First-principles data

pyrite-type PdSe$_{2}$ | rev-vdW-DF2 | cell volume per atom 20.1 Å³ per atom [expt.: PdSe2 (Pbca): volume 21.20 Å³/atom (diffraction)]